Calculated properties

PET-OMat-S (machine-learned potential) predicts that trigonal Ga6P5As (space group P3m1, #156) has an average volume per atom of 21.4 A^3/atom. r²SCAN predicts that BaSrMnO4 (space group Pna21) has a max. atomic spin moment ms of 2.650 μ_B. PBEsol predicts that orthorhombic NaLaZr2O6 (space group Imm2, #44) ((001) in-plane biaxial strain of +2.4%) has a lowest Γ-point phonon frequency excluding acoustic modes (imaginary reported as negative) of -44.28 cm⁻¹. r²SCAN predicts that tetragonal RuIrNi2Si8 (space group P4/mmm, #123) (remark: doubtful: it includes the strain energy of another functional's geometry) has a formation enthalpy of -0.40 eV atom⁻¹. HSE06@PBE gives LiH2OCl (space group Cmcm) a calculated band gap of 7.08 eV. r²SCAN gives hexagonal TaNb2N3 (space group P-6m2, #187) a formation enthalpy of -1.34 eV atom⁻¹. PBEsol predicts that C14 Laves phase NbFe2 (space group P6_3/mmc, #194) ((0001) in-plane biaxial strain of +2%) has an electronic DOS in a window of about ±0.4 eV centered on the Fermi energy of 1.412 states/eV per atom, a DOS spin polarization near EF of -5.56 % and a max. atomic spin moment ms of 1.416 μ_B. r²SCAN gives Mn2FeAsO7 (space group Cm) a magnetization M of 1.18 Bohr magnetons per atom. GFN1-xTB (tight binding) predicts that AlB3N3P (space group Cm) (+3% biaxial strain in the (001) plane, other dimensions held) (remark: doubtful) has a reciprocal of the direction-averaged inverse hole effective mass of 0.493 m0. PBE gives tetragonal GaAlP2 (space group P-4m2, #115) an arithmetic mean of the Voigt and Reuss shear moduli of 49.02 GPa, a Hill Young's modulus EH of 122.0 GPa, an elastic constant C11 of 153.9 GPa, an elastic constant C12 of 28.25 GPa and an elastic constant C13 of 56.64 GPa. PBEsol gives tetragonal Ba2YBiO6 (space group P4/mmm, #123) (P4/mmm configuration, 33% heteroatomic pairs) (remark: doubtful) an electronic DOS in a window of about ±0.4 eV centered on the Fermi energy of 0.146 states/eV per atom. rev-vdW-DF2 predicts that monoclinic Sc4Se3Te3 (space group P2/m, #10) (remark: doubtful) has an electron effective mass m* of 0.47 m0. PBE0@PBE gives orthorhombic Cd2MgZnSe4 (space group P222_1, #17) a calculated smallest valence-to-conduction band gap at the same k-point of 2.863 eV. LDA gives a sheet of Zn2NBr (-1% equibiaxial in-plane strain) an ionization energy of 4.00 eV. PBE predicts that tetragonal RbBr2I (space group P4/mmm, #123) (remark: doubtful) has a reciprocal of the direction-averaged inverse hole effective mass of 0.172 m0. LDA gives tetragonal BaPd2CSe (space group P4mm, #99) an electronic DOS in a window of about ±0.2 eV centered on the Fermi energy of 0.352 states/eV per atom. PBEsol predicts that orthorhombic BaSi6N8 (space group Imm2, #44) (applied [001]–[010] shear of +3.6%) has an electron effective mass m* of 1.05 m0. r²SCAN gives orthorhombic In2VPO8 (space group Amm2, #38) ((001) in-plane biaxial strain of +3.6%) an electron effective mass m* of 0.63 m0. PBE gives monoclinic Zn2GaAl3O8 (space group Cm, #8) an average volume per atom of 10.4 A^3/atom. HSE06 gives tetragonal MnFe7N2 (space group P4/mmm, #123) a calculated band gap of 0.00 eV. PBE predicts that Cd3In2GeO8 (space group Cm) (+0.75% biaxial strain in the (001) plane) has a distance from oxygen to the furthest atom in its first coordination sphere of 2.264 Å and a strain component in the direction normal to (001) of -1.177 %. PBEsol gives BaCaHf2O6 (space group Pm) (+1.5% uniaxial strain along [010]) an average volume per atom of 14.2 A^3/atom. GFN1-xTB (tight binding) gives 3R graphite (C) (starting from R-3m structure 1) an average volume per atom of 8.5 A^3/atom. In the lab, it shows a volume of 8.74 Å³/atom (diffraction). LDA predicts that monoclinic SnGeSeTe (space group Pm, #6) (applied [100]–[010] shear of +5.4%) has a strain energy per atom of 10.64 meV/atom and a tangential stress of 2.451 GPa. MACE-MPA-0 (machine-learned potential) predicts that HfW2NbC4 (space group Pmm2) has an arithmetic mean of the Voigt and Reuss shear moduli of 120.3 GPa, a Hill Young's modulus EH of 322.3 GPa, a ν (Hill average) of 0.339, a longitudinal wave velocity of the polycrystalline aggregate of 6.220 km s⁻¹, a polycrystalline transverse sound velocity of 3.070 km s⁻¹ and a θD from the mean sound velocity of 459.0 K. CHGNet 0.3.0 (machine-learned potential) gives tetragonal ZnGeSn2N4 (space group I-4, #82) ((001) in-plane biaxial strain of -0.8%) an average volume per atom of 14.2 A^3/atom. HSE06 gives a sheet of Ga2SbPSe6 (remark: doubtful) an ionization energy of 5.60 eV. PBEsol predicts that Sr2SO (space group P4/mmm) has a formation enthalpy of -2.27 eV atom⁻¹. PBEsol gives RuRhCo2 (space group P3m1) (+1.5% biaxial strain in the (0001) plane, other dimensions held) (remark: doubtful) a strain energy per atom of 10.34 meV/atom. PBEsol predicts that cubic AlN (space group F-43m, #216) (under 3 GPa) has an electron effective mass m* of 0.36 m0. r²SCAN gives SnSi7 (space group Cm) (+4.5% uniaxial strain along [100]) an a-axis lattice constant of 15.31 Å, a b-axis length of 3.906 Å, a cell length c of 6.834 Å, a crystal density of 2.941 g cm⁻³, a mean NN distance of 2.397 Å and a d_min(Sn–first shell) of 2.517 Å. PET-OMat-S (machine-learned potential) gives monoclinic In5BP6 (space group Cm, #8) a lowest Γ-point phonon frequency excluding acoustic modes (imaginary reported as negative) of 59.88 cm⁻¹.